Calculated properties

iron palladium boride FePdB2 (No. 38), +2.4% biaxial strain parallel to (001) by PBE → unit-cell edge length a 3.132 Å, b 3.161 Å, c-axis length 7.670 Å, density 8.043 g cm⁻³, mean nearest-neighbour distance 2.007 Å, shortest Fe–X distance (X in the first shell) 2.182 Å
chromium chloride CrCl3, 2D sheet by HSE03 → computed band gap 3.82 eV
LaRh3B (Pm-3m) by revPBE → V/N 16.1 Å^3/atom; vs lab value: volume = 15.27 Å³/atom (diffraction)
cobalt oxide Co3O4 (No. 227) by PET-OMat-S (machine-learned potential) → Hill shear modulus 76.32 GPa, E_Hill 202.2 GPa, Poisson's ratio (Voigt–Reuss–Hill average) 0.325, longitudinal acoustic velocity (polycrystalline average) 7.036 km/s, transverse acoustic velocity v_T in polycrystalline form 3.586 km/s, Debye temperature (elastic) 562.4 K; vs lab value: shear modulus = 83.7 GPa (polycrystal, 295 K, resonant ultrasound spectroscopy), Young's modulus = 219 GPa (polycrystal, 295 K, resonant ultrasound spectroscopy), Poisson's ratio = 0.308 (polycrystal, 295 K, resonant ultrasound spectroscopy), Debye temperature = 525 K (298 K, diffraction, neutron temperature factor)
vanadium titanium silicide VTi3Si8 (No. 25) by PBEsol → ΔE_f -0.60 eV per atom
Pb4SSe2Te (No. 6) by LAK → effective mass of electrons 0.37 mₑ
TiSiC2 (P63mc) by PBE → effective mass of electrons 0.71 mₑ
Co-Cu-Al compound CoCu2Al3 (No. 42) by PBE → N(E) within ~0.2 eV of E_F 0.541 states/eV per atom
SiGe (Imm2) by SevenNet-0 (machine-learned potential) → V/N 21.8 Å^3/atom
GaCdInO4 (R3m) by PBEsol → minimum optical phonon frequency ω_min at the Γ point (imaginary modes negative) 64.56 cm⁻¹
VAsBr, 2D sheet by HSEsol → maximum local spin moment 1.213 Bohr magnetons
CrTi6C4Nb (No. 187) by PBE → net magnetization 0.18 Bohr magnetons per atom
tetragonal BiOCl by revPBE+D3(BJ) → V/N 18.6 Å^3/atom; vs lab value: volume = 18.49 Å³/atom (293 K, diffraction)
B2 RuAl (Pm-3m), +2.4% biaxial strain in the (001) plane, other dimensions held by MACE-MPA-0 (machine-learned potential) → energy relative to the unstrained structure 20.90 meV per atom, direction-averaged in-plane stress σ_ip (positive for tension) 9.616 GPa
ordered AgCl0.5Br0.5 (No. 166), -3% biaxial strain parallel to (0001) by revPBE+D3(BJ) → V/N 21.9 Å^3/atom
NaSr2SiI (P4mm), +1% uniaxial strain along [001] by PET-OMat-S (machine-learned potential) → V/N 44.4 Å^3/atom
Mg4HfSiO8 (F-43m) by r²SCAN → effective mass of electrons 0.40 mₑ
ReO3-type WO3, +1% biaxial strain parallel to (001) by r²SCAN (remark: without LO-TO splitting) → highest-frequency Γ mode without LO–TO splitting 584 cm⁻¹
ordered Al0.75Ga0.25P (No. 215), -0.8% biaxial strain parallel to (111) by PBEsol → hole effective mass (harmonic mean over directions) 0.312 mₑ
Y3GeN3O2 (No. 42), -0.75% biaxial strain parallel to (001) by HSE06@PBE → computed band gap 3.51 eV
GeSSe (No. 156) by r2SCAN+D3(BJ) → computed band gap 0.36 eV
cadmium zinc oxide CdZn2O3 (No. 36) by MACE-MPA-0 (machine-learned potential) → V/N 13.8 Å^3/atom
Ir-Pt-Cu-Al compound IrPtCu2Al8 (No. 21) by PBE → N(E) within ~0.4 eV of E_F 0.395 states/eV per atom
CoCu2Al2 (R3m), -1% biaxial strain in the (0001) plane by EAM (force field) → energy relative to the unstrained structure 1.215 meV per atom, direction-averaged in-plane stress σ_ip (positive for tension) -1.445 GPa
In4GaAlN6 (Cm) by PET-OMAD-S (machine-learned potential) → minimum optical phonon frequency ω_min at the Γ point (imaginary modes negative) 83.26 cm⁻¹
La2TiGaO6 (P4/mmm) by PBEsol → DOS(E_F) 0.347 states/eV per atom, maximum local spin moment 0.324 Bohr magnetons
ZrSiO4 (P21/c) by PBEsol (remark: doubtful) → hole effective mass (harmonic mean over directions) 2.235 mₑ
GeSi2P4 (No. 11), (100) in-plane biaxial strain of +2.4%, no out-of-plane cell relaxation by PBEsol → energy relative to the unstrained structure 12.04 meV per atom, direction-averaged in-plane stress σ_ip (positive for tension) 3.536 GPa
potassium niobium oxide KNbO3 (No. 221), shear strain of +2.25% between the [001] and [110] directions by PBE → computed band gap 1.48 eV
Zr-Cu-Al compound ZrCu2Al (No. 225), lattice fixed to that of ZrCu2Cd by PBE → elastic stiffness constant C44 46.62 GPa, Poisson's ratio (Voigt–Reuss–Hill average) 0.327, longitudinal acoustic velocity (polycrystalline average) 4.706 km/s, transverse acoustic velocity v_T in polycrystalline form 2.388 km/s, Debye temperature (elastic) 313.0 K
Sn3SiGe2N6 (No. 12) by LDA → V/N 11.7 Å^3/atom
Ni-Sn-Bi compound Ni3Sn2Bi2 (No. 12) by PBEsol → V/N 18.9 Å^3/atom